Calculated properties

When InBP2 [P3m1] (+3% uniaxial strain along [0001]) is calculated with revPBE, the computed electronic band gap is 0.0 eV.

We ran PBEsol on wurtzite zinc monoxide [P6<sub>3</sub>mc] and found that its computed electronic band gap is 0.7 eV. When ZnO (P63mc) is measured, the band gap is 3.35 eV (300 K).

We ran GW (G0W0@PBE) on AlGa<sub>2</sub>BN<sub>4</sub> [P3m1] and found that its computed electronic band gap is 3.7 eV.

When Bi<sub>2</sub>AlGa [P-4m2] ([001] axis strained by +2%, remaining dimensions unchanged) is calculated with LDA, the computed electronic band gap is 0.0 eV.

We ran PBEsol+D3 on Ga8SnGeO16 [P-1] (-2% biaxial strain in the (010) plane) and found that its computed electronic band gap is 2.3 eV.

We ran PW91 on rutile magnesium difluoride and found that its computed electronic band gap is 7.3 eV. Measurements on MgF2 (P42/mnm) find a band gap of 12.4 eV (reflectance).

When ZrSi<sub>2</sub>O<sub>6</sub> [C222] is calculated with PBE0, the computed electronic band gap is 7.6 eV.

We ran PBEsol on strontium hafnium oxide [P4mm] and found that its computed electronic band gap is 3.7 eV. In the lab, SrHfO3 (cubic perovskite, Pm-3m) shows a band gap of 6.1 eV.

We ran PBEsol on MgCdHf2O6 [R3] and found that its computed electronic band gap is 3.6 eV.

When PbSiCl6 [C2] is calculated with PBE+D3(BJ), the computed electronic band gap is 3.4 eV.

We ran LDA (VWN) on cuprite (red copper oxide) (ε_[111] = -3%, uniaxial) and found that its computed electronic band gap is 0.6 eV. When unstrained Cu2O (Pn-3m) is measured, the band gap is 2.17 eV.

We ran HSE06@PBE on Zr<sub>2</sub>SrBaO<sub>6</sub> [Amm2] and found that its computed electronic band gap is 5.2 eV.

We ran PBEsol on Sn<sub>2</sub>MgO<sub>5</sub> [Cmcm] (in the MgBi<sub>2</sub>O<sub>5</sub> lattice) and found that its computed electronic band gap is 1.0 eV.

When L12 Ni<sub>3</sub>Fe [Pm-3m] (ε_[001] = +0.5%, uniaxial) is calculated with r2SCAN, the computed electronic band gap is 0.0 eV.

We ran SCAN on Sr2ZrPbO6 [P4mm] and found that its computed electronic band gap is 1.2 eV.

We ran r2SCAN on chalcopyrite silver selenogallate and found that its computed electronic band gap is 0.8 eV. In the lab, AgGaSe2 (I-42d) shows a band gap of 1.8 eV.